1. MgB2GeO6 [R-3]: HISS+SOC theoretical minimum direct band gap 7.924 eV
2. Ba₂LaTaS₆ [R3̄, no. 148]: r2SCAN+D3(BJ) theoretical minimum direct band gap 1.507 eV
3. ordered PtSe₀.₅S₀.₅ [Fmmm, no. 69], uniaxially strained by -0.75% along [100]: DD-r2SCANH theoretical minimum direct band gap 1.008 eV
4. rock-salt BaTe [Fm3̄m, no. 225], (110) biaxial strain, ε∥ = +3%, ε⊥ = 0: PBEsol theoretical minimum direct band gap 1.824 eV
5. TlInSeCl6 [I-4]: HSE06 theoretical minimum direct band gap 3.155 eV
6. Rb₂LiRhF₆ [Fm3̄m, no. 225]: B1WC theoretical minimum direct band gap 4.023 eV
7. AgCd2AlSe4 [I-42m]: PBEsol theoretical minimum direct band gap 0.713 eV
8. ordered PbSe₀.₅Te₀.₅ [P3̄m1, no. 164]: TPSSh theoretical minimum direct band gap 1.464 eV [measured: PbSe0.5Te0.5 (alloy, Fm-3m): band gap 0.3 eV (300 K, optical gap)]